Simulation summary

Within DFT-PBEsol, a neutral Mn vacancy in Cs3MnH5 (I4/mcm) (36-atom cell) is found to have a total spin magnetic moment of the cell of 13.02 μ_B and a maximum atom-resolved spin moment of 3.410 μ_B.
Within DFT-r2SCAN, Bi_Te in a sheet of MoSeTe (1 in 12) is found to have an EA of 4.85 eV.
A (11-20) slab of hexagonal MoRuGe (P-6m2, no. 187) (8.4 Å film) was studied in HSEsol+SOC, where its theoretical electronic band gap equals 0.00 eV.
tetragonal Ti4CuGa5 (P4/m, no. 83) was studied in optB88-vdW (remark: doubtful: it includes the strain energy of another functional's geometry), where its ΔE_f equals -0.39 eV/atom.
Within PET-OMat-S (machine-learned potential), Be_Si in hexagonal Hf5Si3 (P6_3/mcm, no. 193) (1 in 12) is found to have a ΔE_sub of 1.77 eV.
When In2Ge2O7 (C2/m) is measured, the band gap is 4.43 eV. monoclinic In2Ge2O7 was studied in r2SCAN-L, where its theoretical max. energy gap near E_F equals 2.353 eV and its theoretical E_LUMO − E_HOMO equals 2.353 eV.
Cu_Al⁰ in cubic Cu7Al (Fm-3m, no. 225) (32-atom cell, Cu-rich) was studied in MS-B86bl (remark: doubtful: it includes the strain energy of another functional's geometry), where its formation energy equals 0.03 eV.
Within DFT-r2SCAN, a (001) slab of monoclinic CoPd2 (C2/m, no. 12) (11.9 Å film) is found to have a surface energy γ of 1.40 J/m^2.
Within DFT-HSE06, the (11-20) surface of Sc2SbS (R3m) (7.4 Å film) is found to have an ionization energy of 3.92 eV.
Within DFT-HSE06, Sb_S in monoclinic CuBSSe (Cc, no. 9) (1 in 10) (remark: doubtful: a hybrid seldom loses a moment, so this one has probably kept a false state from its start) is found to have a theoretical max. energy gap near E_F of 1.688 eV, a theoretical E_LUMO − E_HOMO of 0.000 eV, a total spin magnetic moment of the cell of 0.000 μ_B and a maximum atom-resolved spin moment of 0.000 μ_B.
Within DFT-r2SCAN, the (010) surface of BaMg2S3 (Immm) (12.9 Å film) is found to have a surface energy γ of 0.48 J/m^2.
Within HISS, a slab cut parallel to the (010) plane of BeZnTe2 (about 8 Å thick ({11-20} on the underlying hexagonal axes), with S for the outermost Te) is found to have an ionization energy of 6.40 eV.
Within rMS-RPBEl, VWBC (Pm) is found to have a N(E) within ~0.4 eV of E_F of 0.474 states/eV per atom.
Bi_Sn (site 1 of 4) in orthorhombic NiAg11Sn4 (Pmm2, no. 25) (1 in 8) was studied in DFT-HSE06 (remark: doubtful: it includes the strain energy of another functional's geometry), where its ΔE_sub equals 0.14 eV.
Within DFT (LDA), Bi_Se in a sheet of ScAgP2Se6 (1 in 18) (remark: doubtful) is found to have a vacuum work function of 5.28 eV.
Within DFT-PBEsol, HfWAg (P4/nmm) is found to have an atomic volume of 17.5 Å³ per atom.
Within DFT-HSE06, Cs2HOCl (P21/m) is found to have a shortest nearest-neighbor distance of 0.961 angstrom.
Within DFT-HSE06, a (110) slab of cubic PdAgZn2 (Fm-3m, no. 225) (4.3 Å film) is found to have a theoretical electronic band gap of 0.00 eV.
A (110) slab of tetragonal VCo4Al5 (P4/mmm, no. 123) (7.9 Å film) was studied in DFT (LDA), where its theoretical electronic band gap equals 0.00 eV.
monoclinic LiNbSO (C2/m, no. 12) was studied in MACE-MPA-0+D3(BJ) (machine-learned potential), where its Debye temperature (elastic) equals 489.2 K.
Sb_S in triclinic CsSnTe2S (P-1, no. 2) (1 in 6) was studied in PBEsol+D3, where its theoretical max. energy gap near E_F equals 0.223 eV and its theoretical E_LUMO − E_HOMO equals 0.000 eV.
Within DFT-HSE06, a (0001) slab of rhombohedral Rh3Ga2Al2 (R-3m, no. 166) (20.2 Å film) is found to have a theoretical electronic band gap of 0.00 eV.
tetragonal CaZn2Al2 (I4/mmm, no. 139) was studied in DFT-HSE06, where its N(E) within ~0.2 eV of E_F equals 0.299 states/eV per atom.
A (100) slab of monoclinic Mn2Pd6Ag (C2/m, no. 12) (8.2 Å film) was studied in DFT-HSE06 (remark: not the ground state), where its magnetization M equals 1.11 μB per atom.
Within SOGGA, a (100) slab of tetragonal TiSiSb (P4/nmm, no. 129) (5.4 Å film) (remark: doubtful: it includes the strain energy of another functional's geometry) is found to have a surface energy γ of 1.84 J/m^2.
Within DFT-HSE06, the (010) surface of Tl5Cl3Br2 (C2/m) (6.6 Å film) is found to have a surface energy γ of 0.14 J/m^2.
In the lab, Al0.6Ga0.4N (alloy, wurtzite, P63mc) shows a band gap of 4.72 eV (film, 295 K, optical transmission). Cd substituting for Al (site 2 of 2) in Ga2Al3N5 (Imm2) (1 in 15) was studied in DFT-HSE06, where its theoretical max. energy gap near E_F equals 3.181 eV, its theoretical E_LUMO − E_HOMO equals 0.379 eV, its total spin magnetic moment of the cell equals 1 μ_B and its maximum atom-resolved spin moment equals 0.182 μ_B.
Pt_Ru in tetragonal TaRuRh2 (P4/mmm, no. 123) (1 in 8) was studied in DFT-PBEsol, where its ΔE_sub equals -1.05 eV.
A (101) slab of tetragonal V5Ir4Pt (P4/mmm, no. 123) (10.7 Å film) was studied in DFT-PBEsol, where its vacuum work function equals 4.42 eV.
Within DFT-r2SCAN, V_Y⁰ in tetragonal Y2Ir4GaGe3 (P-4m2, no. 115) (30-atom cell) is found to have an avg. 1NN radial relaxation around the defect (+ outward, − inward) of -0.005 angstrom and a largest displacement magnitude among host-lattice atoms of 0.250 angstrom.
Within PET-OMat-S+D3(BJ) (machine-learned potential), trigonal HgGaTeI (P3m1, no. 156) is found to have a bulk elastic modulus of 21 GPa.
Within HLE17, a (101) slab of tetragonal Ga2SnBi2 (I4/mmm, no. 139) (11.2 Å film) (remark: doubtful) is found to have a N(E) within ~0.2 eV of E_F of 0.491 states/eV per atom.